First-principles data

Crystal & Symmetry & Case & Method & Remark & Result & experimental value \\
\hline
Ag$_2$GaBSSe$_3$ & P1, No. 1 & - & DFT (r2SCAN) & - & static dielectric constant ε$_0$ 10.5 & - \\
Hf2GaC & R-3m & -1.5% uniaxial strain along [11-20] & DFT-PBEsol & - & calculated energy band gap 0.00 eV & - \\
BaCu$_2$As$_2$ & P4/mmm, No. 123 & - & WC & - & electronic density of states near the Fermi level (within about 0.2 eV) 0.415 states/eV per atom & - \\
InTe & R$\bar{3}$m, No. 166 & -2.4% biaxial strain in the (0001) plane, other dimensions held & PBE0 & - & calculated lowest direct bandgap 1.888 eV & unstrained InTe (tetragonal TlSe-type, I4/mcm): band gap = 0.4 eV (77 K, scanning tunnelling spectroscopy) \\
HfGe & Fm$\bar{3}$m, No. 225 & - & PET-OMAD-S (machine-learned potential) & - & bulk elastic modulus 121 GPa & - \\
AgInSe$_2$ & Pmn2$_1$, No. 31 & - & DFT-PBEsol & - & speed of sound (shear waves, polycrystal) 1.477 km/s; Θ$_D$ (elastic) 164.6 K & AgInSe2 (I-42d): transverse speed of sound = 1.51 km/s (by ultrasonic resonance interference, on a polycrystal); AgInSe2 (chalcopyrite, I-42d): Debye temperature = 138 K (single crystal) \\
Mg$_2$ZrCu & P4/mmm, No. 123 & - & DFT-PBEsol & - & V/N 18.3 A^3/atom & - \\
Zr$_2$Co & I4/mmm, No. 139 & - & N12 & - & elastic modulus C$_{12}$ 82.04 GPa; elastic modulus C$_{13}$ 88.54 GPa; elastic modulus C$_{33}$ 174.7 GPa; elastic modulus C$_{44}$ 31.57 GPa; highest spin moment of any atom 0.547 μB; Voigt-Reuss-Hill Poisson ratio ν$_{VRH}$ 0.360 & - \\
MgGeN2 & R-3m & - & RS-DDH+SOC & - & calculated lowest direct bandgap 2.114 eV & MgGeN2 (Pna21): band gap = 4.28 eV (film, optical transmittance) \\
NiPt$_3$ & R$\bar{3}$m, No. 166 & - & MACE-MPA-0 (machine-learned potential) & - & V/N 14.6 A^3/atom & - \\
Ba3MgO & Pm-3m & -1% biaxial strain in the (001) plane & DFT (r2SCAN) & without LO-TO splitting & top zone-centre optical mode 144 1/cm & - \\
LaPt$_2$Al$_2$ & I4/mmm, No. 139 & - & DFT (r2SCAN) & - & intrinsic resistivity at 300 K 22.5 μΩ cm & - \\
antiperovskite La$_3$InO & Pm$\bar{3}$m, No. 221 & at 0.5 GPa & DFT (r2SCAN) & without LO-TO splitting & top zone-centre optical mode 336 1/cm & - \\
CaZnGeS$_4$ & I$\bar{4}$, No. 82 & - & DFT-PBEsol & - & directionally averaged hole effective mass (harmonic mean) 0.914 m_e; Hill-averaged shear modulus G$_H$ 21.07 GPa; Young's modulus (Voigt–Reuss–Hill average) 53.58 GPa; elastic modulus C$_{11}$ 75.08 GPa; elastic modulus C$_{12}$ 21.49 GPa & - \\
LaCuSn & P6$_3$mc, No. 186 & - & DFT-PBEsol & without LO-TO splitting & top zone-centre optical mode 175 1/cm & - \\
Hf$_4$PtRh & P4/mmm, No. 123 & - & DFT-PBEsol & without LO-TO splitting & top zone-centre optical mode 178 1/cm & - \\
CoNi$_7$ & Fm$\bar{3}$m, No. 225 & - & DFT (r2SCAN) & - & frequency of the lowest Γ-point optical mode (negative values denote imaginary frequencies) 148.1 1/cm & - \\
MgZnCd$_2$Te$_4$ & Cm, No. 8 & -3% biaxial strain in the (010) plane & DFT (r2SCAN) & - & distance from Cd to its farthest first-shell neighbor 2.825 Å; strain along the (010) plane normal 2.871 % & - \\
Zn3STe2 & P3m1 & - & PET-OMat-S (machine-learned potential) & - & heat of formation -0.53 eV atom⁻¹ & - \\
PbGe$_7$ & I$\bar{4}$2m, No. 121 & - & PET-OMAD-S (machine-learned potential) & - & frequency of the lowest Γ-point optical mode (negative values denote imaginary frequencies) 51.02 1/cm & - \\
Ta$_2$PdSb$_3$ & P$\bar{4}$m2, No. 115 & - & SCAN & - & V/N 19.9 A^3/atom & - \\
Nb$_2$As & I4/mmm, No. 139 & - & HISS & without LO-TO splitting & top zone-centre optical mode 324 1/cm & - \\
Cs$_2$NaLiMn$_2$Te$_4$ & C222, No. 21 & - & PET-OMat-S (machine-learned potential) & not the ground state & bulk elastic modulus 16 GPa & - \\
Ruddlesden–Popper Sr3Ti2O7 & I4/mmm & +1.6% biaxial strain in the (001) plane, other dimensions held & r2SCAN+D3(BJ)-ATM & without LO-TO splitting & top zone-centre optical mode 688 1/cm & - \\